| Crystal | Space group | System | Method | Remark | Result | experiment |
|---|---|---|---|---|---|---|
| Ge$_{4}$Si$_{3}$Zr | R3m | - | DFT-PBEsol | - | lowest Γ-point phonon frequency excluding acoustic modes (imaginary reported as negative) -34.35 cm-1 | - |
| ClILi$_{2}$ | I$\bar{4}$2d | - | AM05 | - | one-third of the trace of the high-frequency dielectric tensor 2.919; long-wavelength index of refraction (isotropic average) 1.708; birefringence (n$_{e}$ − n$_{o}$) 0.009 | - |
| BiEr$_{2}$Te | R$\bar{3}$m | under an applied pressure of 4.5 GPa | MACE-MPA-0 (machine-learned potential) | - | atomic volume 28 Å3/atom | - |
| Cd2HgZnSe4 | Amm2 | - | Stillinger-Weber (force field) | - | atomic volume 26 Å3/atom | - |
| LiYPtSi | F-43m | - | RPA@r2SCAN | - | formation energy per atom -0.8 eV per atom | - |
| Hf$_{2}$In$_{3}$Mg$_{6}$Zr | C2/m | - | DFT-PBEsol | - | formation energy per atom -0.2 eV per atom | - |
| CuFr$_{5}$O$_{2}$Te | P4/mmm | (110) biaxial strain, ε = -2% | DFT-HSE06 | - | unit-cell parameter a 6.111 Å; unit-cell edge length c 9.525 Å; density ρ 6.252 g/cm^3; mean nearest-neighbour distance 2.742 Å; shortest Cu nearest-neighbour distance 1.792 Å; maximum distance from Cu to its first-shell neighbors 1.792 Å | - |
| As$_{3}$Ga$_{7}$P$_{3}$Sb | R3m | - | r2SCANh | - | calculated minimum direct band gap 0.736 eV | - |
| As$_{7}$BGa$_{5}$In | R3m | +3% strain applied along the [0001] axis | DFT-r2SCAN | without LO-TO splitting | highest-frequency Γ mode without LO–TO splitting 597 cm-1 | - |
| BIn$_{2}$NP$_{2}$ | Cm | -0.75% strain applied along the [001] axis | MACE-MPA-0 (machine-learned potential) | - | atomic volume 17 Å3/atom | - |
| BaInPt$_{4}$ | F$\bar{4}$3m | - | rSCAN | - | electronic density of states near the Fermi level (within about 0.2 eV) 0.300 states/eV per atom | - |
| strontium gallate (SrGa$_{2}$O$_{4}$) | P2$_{1}$ | - | MACE-MPA-0 (machine-learned potential) | - | G$_{VRH}$ 34.51 GPa; Young's modulus (Voigt–Reuss–Hill average) 86.64 GPa; polycrystalline Poisson's ratio ν (Hill average) 0.255; v$_{L}$ (polycrystal) 4.811 km/s; speed of sound (shear waves, polycrystal) 2.759 km/s; Θ$_{D}$ (elastic) 368.1 K | - |
| Ca$_{2}$GePd$_{4}$Sb$_{2}$Si | Amm2 | same cell size and shape as Ca$_{2}$Pd$_{4}$SiGeAs$_{2}$ | DFT-r2SCAN | without LO-TO splitting | highest-frequency Γ mode without LO–TO splitting 385 cm-1 | - |
| Cu$_{3}$HfS$_{4}$ | P$\bar{4}$3m | - | vdW-DF2 | - | bulk modulus B$_{0}$ 26 GPa | - |
| nitrogen (N) | C222$_{1}$ | under an applied pressure of 2 GPa | vdW-DF3-opt1 | - | calculated band gap E$_{g}$ 6.5 eV | N2 (Pa-3): optical gap = 8.5 eV (film, 6 K, VUV absorption) |
| InGa2Al2P5 | R3m | - | DFT-r2SCAN | - | hole effective mass m$_{h}$* harmonically averaged over directions 0.337 m₀ | - |
| CsCl-type nickel monoaluminide | - | +2.25% shear deformation between [001] and [110] | optB88-vdW | - | lowest Γ-point phonon frequency excluding acoustic modes (imaginary reported as negative) 264.9 cm-1 | - |
| O$_{9}$Sr$_{3}$Y$_{4}$ | R3 | - | SevenNet-0 (machine-learned potential) | without LO-TO splitting | highest-frequency Γ mode without LO–TO splitting 619 cm-1 | - |
| TlCdRhBr6 | P312 | - | DFT-HSE06 | without LO-TO splitting | highest-frequency Γ mode without LO–TO splitting 248 cm-1 | - |
| CaCuFTe | P4/nmm | (001) biaxial strain, ε = +0.75% | r2SCANh | - | calculated minimum direct band gap 2.844 eV; total energy per atom referenced to zero strain 0.656 meV per atom; mean in-plane stress σ$_{∥}$ (positive = tensile) 0.734 GPa | - |
| Ge$_{2}$Mg$_{3}$PtSi$_{3}$ | P$\bar{6}$2m | same cell size and shape as Mg$_{3}$PtGa$_{3}$Ge$_{2}$ | r2SCAN-L | - | electronic density of states near the Fermi level (within about 0.2 eV) 0.349 states/eV per atom | - |
| As$_{4}$Ga$_{2}$MgSn | I$\bar{4}$2m | - | PET-MAD-S 1.6 (machine-learned potential) | - | formation energy per atom -0.4 eV per atom | - |
| Cd7S4TeSe2 | Cm | - | DFT-r2SCAN | - | atomic volume 28 Å3/atom | - |
| AsMg$_{2}$Na$_{2}$P | P4mm | - | DFT-PBEsol | - | G$_{VRH}$ 22.30 GPa; Young's modulus (Voigt–Reuss–Hill average) 55.79 GPa; elastic constant C$_{11}$ 83.57 GPa; elastic constant C$_{12}$ 6.52 GPa; elastic constant C$_{13}$ 21.44 GPa | - |